Calculated properties

Co2Al2S5 in Pm by r2SCAN+rVV10 => magnetic moment per atom 0.00 μB per atom
1T-SiTe2, non-spin-polarized by r2SCAN+rVV10 => mass density 5.62 g/cm³, cohesive energy per atom 3.24 eV atom⁻¹, Fermi-level density of states 0.489 per eV per atom; vs observed: SiTe2 (CdI2 type, P-3m1): density 4.39 g/cm³ (pycnometry)
MoNi2Cu in Pmma by r²SCAN => E_form 0.01 eV atom⁻¹
Cu2VS2 in P2/m by r2SCAN+rVV10 => magnetic moment per atom 0.00 μB per atom
Ta3SiBi2 in C2/m by r2SCAN+rVV10 => E_form -0.21 eV atom⁻¹
CuNiO2 in Cmme by r2SCAN+U => atomic volume 9.4 Å³/atom
Cu4(SO4)Te in P1 by r2SCAN+rVV10 => E_form -0.72 eV atom⁻¹
SrCuO in P4/nmm by r²SCAN => mass density 5.63 g/cm³, energy relative to competing phases 323 meV/atom, cohesive energy per atom 4.50 eV atom⁻¹, Fermi-level density of states 0.19 per eV per atom
Ti2CO2 in P-3m1 by r2SCAN+rVV10 => magnetic moment per atom 0.00 μB per atom
Mn2IrAl in Pnma by r²SCAN => E_form -0.56 eV atom⁻¹
SrO in P6_3/mmc by r²SCAN => mass density 4.24 g/cm³, energy relative to competing phases 86 meV/atom, cohesive energy per atom 5.21 eV atom⁻¹; vs observed: SrO (Fm-3m): cohesive energy 239.8 kcal/mol, or 5.199 eV per atom (atomization energy per formula unit); SrO (rock-salt, Fm-3m): density 5.1 g/cm³
CoBTe3 in P21 by r2SCAN+rVV10 => magnetic moment per atom 0.00 μB per atom
Al3C2N in P3m1 by r²SCAN => atomic volume 11.1 Å³/atom
La3Ag3Al2 in Cm by r²SCAN => mass density 6.65 g/cm³, energy relative to competing phases 6 meV/atom, cohesive energy per atom 3.84 eV atom⁻¹, Fermi-level density of states 0.68 per eV per atom
HfZnP in P3 by r2SCAN+rVV10 => magnetic moment per atom 0.00 μB per atom
ordered W0.5Mo0.5O2 in Cmmm by r2SCAN+U => E_form -2.11 eV atom⁻¹
NbMoO4 in I4_1md by r2SCAN+U (remark: not an altermagnet) => maximum spin polarization of the current over all directions 0.00 %, maximal altermagnetic spin-splitting energy 0.00 eV, mean altermagnetic band splitting 0.000 eV
MgOs2O6 in Pbcn by HSE => computed band-gap energy 1.79 eV
Pt2MoO7 in P-1 by r²SCAN => E_form -1.17 eV atom⁻¹
AcCoO3 in Pm-3m by r2SCAN+U => mass density 9.18 g/cm³, energy relative to competing phases 5 meV/atom
MgGa2TiO6 in R-3 by r²SCAN => E_form -2.64 eV atom⁻¹
cubic perovskite SrCrO3 in Pm-3m by r²SCAN => atomic volume 11.1 Å³/atom
BaMnAs in P4/nmm by r²SCAN => magnetic moment per atom 0.00 μB per atom
Mn5Ge3 in Pbam by r²SCAN => maximum local magnetic moment 3.72 μB, μ0M 0.00 T, absolute DOS spin polarization at EF 0.00 %, energy of the lowest non-ferromagnetic order relative to the ferromagnetic state -6.8 meV per magnetic atom; vs observed: Mn5Ge3 (P63/mcm): saturation magnetisation 1.24 T; Mn5Ge3 (hexagonal Mn5Si3-type (D8_8), P63/mcm): ordered moment 2.35 μB (powder, for Mn, 50 K, vibrating sample magnetometry)